| formula | symmetry | system | theory | result | measured |
|---|---|---|---|---|---|
| LiCoAs | P4/nmm | - | DFT-PBE | a-axis length 3.750 Å; lattice constant c 6.149 Å; calculated density 5.409 g/cm^3; mean nearest-neighbor separation 2.468 Å | - |
| tetragonal ZnIn2Se4 | I-4 | - | DFT-PBEsol | a-axis length 5.675 Å; lattice constant c 11.50 Å; calculated density 5.477 g/cm^3; mean nearest-neighbor separation 2.500 Å; shortest center-to-vertex distance in the Se coordination polyhedron 2.459 Å; maximum distance from Se to its first-shell neighbors 2.606 Å | a = 5.71 Å, density = 5.44 g/cm³ (defect chalcopyrite) |
| D019 YAl3 | P63/mmc | - | DFT-PBEsol | a-axis length 6.230 Å; lattice constant c 4.565 Å; calculated density 3.675 g/cm^3; mean nearest-neighbor separation 2.828 Å | a = 6.276, c = 4.582 Å; YAl3 (hexagonal, high-temperature): density = 3.6 g/cm³ |
| Ru6Ge2Si | P-6 | +0.5% biaxial strain in the (0001) plane | DFT-PBEsol | a-axis length 6.168 Å; lattice constant c 3.801 Å; calculated density 10.34 g/cm^3; mean nearest-neighbor separation 2.414 Å; shortest center-to-vertex distance in the Ru coordination polyhedron 2.329 Å; maximum distance from Ru to its first-shell neighbors 2.991 Å | - |
| orthorhombic CdSnSSe | Amm2 | under 6 GPa pressure | DFT-r2SCAN | a-axis length 3.980 Å; b 3.861 Å; lattice constant c 11.41 Å; calculated density 6.479 g/cm^3; mean nearest-neighbor separation 2.682 Å; mean radius of the first coordination shell around the cadmium site 2.590 Å | - |
| Si3GeO8 | C2 | - | DFT-PBEsol | a-axis length 7.115 Å; b 7.110 Å; lattice constant c 7.011 Å; calculated density 2.668 g/cm^3; mean nearest-neighbor separation 1.633 Å; conventional-cell β 90.26 degrees | - |
| orthorhombic Nb3FeCo3B7 | Cmcm | - | DFT-PBE | a-axis length 3.211 Å; b 18.36 Å; lattice constant c 8.880 Å | - |
| tetragonal Mg2ZrTiO6 | P4/mmm | at 5 GPa, starting from the P4/mmm structure | DFT-PBE | a-axis length 5.545 Å; lattice constant c 3.961 Å; calculated density 3.868 g/cm^3; mean nearest-neighbor separation 2.097 Å; shortest distance between titanium and a neighbouring atom 1.897 Å | - |
| trigonal CuAl5 | P-3m1 | ε_[0001] = -3%, uniaxial | DFT-PBEsol | a-axis length 2.848 Å; lattice constant c 26.05 Å; calculated density 3.602 g/cm^3; mean nearest-neighbor separation 2.680 Å; shortest center-to-vertex distance in the Al coordination polyhedron 2.552 Å; maximum distance from Al to its first-shell neighbors 2.848 Å | - |
| Fe2RuPd2Ni3 | Pmm2 | -1.5% biaxial strain in the (010) plane | DFT-PBE | a-axis length 3.672 Å; b 3.867 Å; lattice constant c 7.095 Å; calculated density 9.916 g/cm^3; mean nearest-neighbor separation 2.495 Å; shortest center-to-vertex distance in the Ni coordination polyhedron 2.435 Å | - |
| tetragonal RbCuTaN2 | P-4m2 | - | DFT-PBE | a-axis length 3.775 Å; lattice constant c 6.612 Å; calculated density 6.309 g/cm^3; mean nearest-neighbor separation 2.275 Å | - |
| tetragonal PdCo2GeSi2 | P4mm | under 4 GPa pressure | DFT-PBEsol | a-axis length 3.124 Å; lattice constant c 15.02 Å; calculated density 8.002 g/cm^3; mean nearest-neighbor separation 2.335 Å; average Co-site bond length (10 nearest neighbors) 2.525 Å | - |
| monoclinic Ga3AlN4 | Cm | under biaxial strain of +1% in the (001) plane | DFT-PBE | a-axis length 11.89 Å; b 3.228 Å; lattice constant c 5.518 Å; calculated density 5.216 g/cm^3; mean nearest-neighbor separation 1.943 Å; shortest center-to-vertex distance in the Al coordination polyhedron 1.911 Å | - |
| tetragonal Ba3HfNb2O9 | P4/mmm | - | DFT-r2SCAN | a-axis length 4.115 Å; lattice constant c 12.40 Å; calculated density 7.279 g/cm^3; mean nearest-neighbor separation 2.224 Å | - |
| Zr2TiSnTe8 | P2/m | - | DFT-PBE | a-axis length 6.856 Å; b 8.075 Å; lattice constant c 6.957 Å; calculated density 5.906 g/cm^3; mean nearest-neighbor separation 2.845 Å; conventional-cell β 90.74 degrees | - |
| trigonal IrCoTiSi6 | P3m1 | under 4.5 GPa pressure | DFT-PBEsol | a-axis length 3.661 Å; lattice constant c 11.02 Å; calculated density 6.068 g/cm^3; mean nearest-neighbor separation 2.347 Å; average Ti-site bond length (8 nearest neighbors) 2.618 Å | - |
| Sb2B3N5 | R3m | +2% uniaxial strain along [0001] | DFT-PBEsol | a-axis length 2.837 Å; lattice constant c 41.43 Å; calculated density 5.969 g/cm^3; mean nearest-neighbor separation 1.727 Å; shortest center-to-vertex distance in the B coordination polyhedron 1.507 Å; maximum distance from B to its first-shell neighbors 1.715 Å | - |
| ZrTi2Co3P3 | Ima2 | - | DFT-PBE | a-axis length 7.229 Å; b 10.50 Å; lattice constant c 6.104 Å | - |
| Li2MgSi2O6 | R-3 | - | DFT-PBE | a-axis length 5.061 Å; lattice constant c 15.65 Å; calculated density 2.731 g/cm^3; mean nearest-neighbor separation 1.721 Å; shortest center-to-vertex distance in the Li coordination polyhedron 2.037 Å; maximum distance from Li to its first-shell neighbors 2.037 Å | - |
| orthorhombic SnZrTi2O8 | Pmm2 | - | DFT-PBEsol | a-axis length 3.452 Å; b 3.489 Å; lattice constant c 10.45 Å; calculated density 5.721 g/cm^3; mean nearest-neighbor separation 1.971 Å | - |
| orthorhombic Cd4S3Se | Pmm2 | under biaxial strain of -0.8% in the (001) plane | DFT-PBE | a-axis length 4.204 Å; b 8.413 Å; lattice constant c 6.055 Å; calculated density 4.845 g/cm^3; mean nearest-neighbor separation 2.576 Å; shortest center-to-vertex distance in the Cd coordination polyhedron 2.561 Å | - |
| TiAl3-type NbGa3 | - | under 10 GPa pressure | DFT-PBEsol | a-axis length 3.699 Å; lattice constant c 8.478 Å; calculated density 8.648 g/cm^3; mean nearest-neighbor separation 2.616 Å; shortest center-to-vertex distance in the Ga coordination polyhedron 2.616 Å; maximum distance from Ga to its first-shell neighbors 2.813 Å | NbGa3 (I4/mmm) at ambient pressure: a = 3.79, c = 8.74 Å (diffraction) |
| Ge4Si3 | R3m | -3.6% biaxial strain in the (0001) plane | DFT-PBEsol | a-axis length 3.789 Å; lattice constant c 68.48 Å; calculated density 4.385 g/cm^3; mean nearest-neighbor separation 2.353 Å; shortest center-to-vertex distance in the Ge coordination polyhedron 2.347 Å; maximum distance from Ge to its first-shell neighbors 2.438 Å | - |
| β-Y2Si2O7 | C2/m | under biaxial strain of -1.6% in the (100) plane | DFT-PBE | a-axis length 6.985 Å; b 8.918 Å; lattice constant c 4.705 Å; calculated density 3.995 g/cm^3; mean nearest-neighbor separation 1.749 Å; shortest center-to-vertex distance in the Y coordination polyhedron 2.246 Å | Y2Si2O7 (C2/m): a = 6.873, b = 8.97, c = 4.718 Å (298 K, on the paper's own axes); unstrained Y2Si2O7 (keiviite, monoclinic, thortveitite group, C2/m): density = 4.05 g/cm³ |